Calculations on Pd7Cu2 (C2/m) with PBEsol+SOC yield a density of electronic states g(E) within roughly 0.2 eV on either side of the Fermi level of 1.332 states/eV per atom. With DFT (r2SCAN), we obtain for Mn2B2Al MAB phase (Cmmm) a density of electronic states g(E) within roughly 0.2 eV on either side of the Fermi level of 0.319 states/eV per atom, a spin polarization around the Fermi energy of 52.95 % and a maximum local spin moment of 0.513 Bohr magnetons. When it is measured, the ordered moment is 0.71 μB (for Mn, 1.6 K, neutron powder diffraction).